Simulation summary

AlN (wurtzite), Y content 16.7% of cation sites, (0001) film at +1% biaxial strain, one quasi-random Al40Y8N48 cell by PBEsol (remark: not checked against measurements) → lattice constant a 3.263 Å, lattice constant c 5.027 Å
barium-doped HfO2 in the polar Pca2_1 phase, Ba on 3.12% of cation sites with compensating V_O on 1.56% of O sites, stress-free, one quasi-random Hf31BaO63 cell by PBEsol (remark: not checked against measurements) → lattice constant a 5.249 Å, lattice constant b 5.020 Å, lattice constant c 5.069 Å
Y4C5 (Pbam), axes c < a < b by r2SCAN → lattice constant a 6.590 Å, lattice constant b 11.964 Å, lattice constant c 3.673 Å
perovskite SrTiO3 supercell of 4 formula units with 1 Ti replaced by Mg and another 1 by W, lowest arrangement found, stress-free, space group P-1, pseudocubic axes a ≤ b ≤ c by r²SCAN+rVV10 (remark: not checked against measurements; its symmetry isn't settled) → lattice constant a 3.909 Å, lattice constant b 3.909 Å, lattice constant c 3.949 Å, volume per formula unit 60.35 Å³, mean bond angle at the anions that join octahedra 171.3 degrees
polar orthorhombic (Pca21) ZrO2 with Ce on 6.25% of the cation sites, with the dopants filling adjacent cation planes in turn, normal to the polar phase's c axis, stress-free, Zr30Ce2O64 cell by PBEsol → lattice constant a 5.274 Å, lattice constant b 5.079 Å, lattice constant c 5.097 Å
wurtzite Al0.67Sc0.33N with Y on 8.33% of the cation sites, (0001) film at -1% biaxial strain, one quasi-random Al28Sc16Y4N48 cell by r2SCAN (remark: not checked against measurements) → lattice constant a 3.295 Å, lattice constant c 5.106 Å
polar o-HfO2 with 6.25% of the cations replaced by Sn, stress-free, one quasi-random Hf30Sn2O64 cell by LDA (remark: not checked against measurements) → lattice constant a 5.186 Å, lattice constant b 4.977 Å, lattice constant c 5.001 Å
barium-doped ZrO2 in the polar Pca2_1 phase, Ba on 3.12% of cation sites with compensating V_O on 1.56% of O sites, (111) film at +1% biaxial strain, one quasi-random Zr31BaO63 cell by PBEsol (remark: not checked against measurements) → lattice constant a 5.298 Å, lattice constant b 5.073 Å, lattice constant c 5.111 Å
lithium and titanium co-doped AlN, hexagonal BN-like polymorph with planarity enforced, 4.17% and 8.33% of cation sites respectively, stress-free, one quasi-random Al42Ti4Li2N48 cell by LDA (remark: not checked against measurements) → lattice constant a 3.299 Å, lattice constant c 4.104 Å
beryllium-doped ZrO2 in the polar Pca2_1 phase, Be on 9.38% of cation sites with compensating V_O on 4.69% of O sites, stress-free, one quasi-random Zr29Be3O61 cell by PBEsol (remark: not checked against measurements; a more distorted form of the stress-free polar phase is lower) → lattice constant a 5.235 Å, lattice constant b 5.058 Å, lattice constant c 5.073 Å
anatase TiO2 co-doped with 1 B on Ti and 1 F on O sites per 8 formula units, lowest arrangement found, stress-free, space group P1, the ideal anatase cell's axes a ≤ b by PBEsol (remark: not checked against measurements) → lattice constant a 3.777 Å, lattice constant b 3.792 Å, lattice constant c 9.457 Å, volume per formula unit 33.85 Å³, largest deviation of a cell angle from 90° 1.8 degrees
polar orthorhombic Hf0.5Zr0.5O2 containing Sn on 6.25% of cation sites and uncompensated V_O on 3.12% of O sites, stress-free, one quasi-random Hf15Zr15Sn2O62 cell by r²SCAN+rVV10 (remark: not checked against measurements) → lattice constant a 5.272 Å, lattice constant b 5.023 Å, lattice constant c 5.081 Å
hexagonal Ti2AlN (P6_3/mmc, #194) by r2SCAN → lattice constant a 2.980 Å, lattice constant c 13.623 Å; vs measured: a = 2.989, c = 13.615 Å (powder, XRD)
orthorhombic Al6Re (Cmcm, #63), axes b < a < c by r2SCAN → lattice constant a 7.590 Å, lattice constant b 6.573 Å, lattice constant c 8.999 Å
zinc blende Al0.67Sc0.33N with La on 4.17% of the cation sites, stress-free, one quasi-random Al30Sc16La2N48 cell by r²SCAN+rVV10 (remark: not checked against measurements) → lattice constant a 4.579 Å
wurtzite AlN with Zn on 4.17% of the cation sites and Zr on 4.17% of the cation sites, stress-free, one quasi-random Al44Zn2Zr2N48 cell by LDA (remark: not checked against measurements) → lattice constant a 3.116 Å, lattice constant c 4.964 Å